Simulation summary

rhombohedral BiTlLiCs [R3m, rhombohedral], (11-20) surface, 9.8 Å thick layer
functional: HSE06
nearest-neighbor distance averaged over all atoms: 3.121 Å
slab thickness between the outermost nuclei: 7.841 Å
minimum atomic pair distance r_min: 2.737 Å

hexagonal Ga3FeLa3Ge2 [P-62m, hexagonal]
functional: PBEsol
volume: 21 Å³/atom

triclinic Al2Cs2As2O9 [P-1, triclinic], point defect Si_As, site fraction 1/4
functional: HSE03
calculated widest band gap in the vicinity of the Fermi level: 3.328 eV
calculated HOMO-LUMO energy gap ΔEHL: 2.342 eV
total spin moment ms of the cell: 1 μ_B
largest atomic spin magnetic moment: 0.709 μ_B

monoclinic FeRb3O3 [C2/m, monoclinic], point defect Mg_Fe, site fraction 1/6
functional: r2SCAN+rVV10
total spin moment ms of the cell: 4 μ_B
largest atomic spin magnetic moment: 3.685 μ_B

tetragonal CeSi2 [I41/amd, tetragonal]
functional: r2SCAN+SOC
electronic DOS in a window of about ±0.2 eV centered on the Fermi energy: 1.598 states/eV per atom

RbKAlF5 [Pmmm], H substituting for F (2-fold site), 1 in 20
functional: HSE06
calculated widest band gap in the vicinity of the Fermi level: 6.761 eV
calculated HOMO-LUMO energy gap ΔEHL: 6.761 eV

Sr2InNbO6 [P21/c]
functional: PBEsol
volume: 13 Å³/atom
lab value: volume = 13.36 Å³/atom (diffraction)

tetragonal BiZrY [I4/mmm, tetragonal], point defect Pb_Bi, site fraction 1/10
functional: r2SCAN
cell parameter a: 4.336 Å
unit-cell edge length c: 16.97 Å
⟨d⟩ from the doped site to its 9 NNs: 3.136 Å
per-atom volume change ΔV/V0: 0.043 %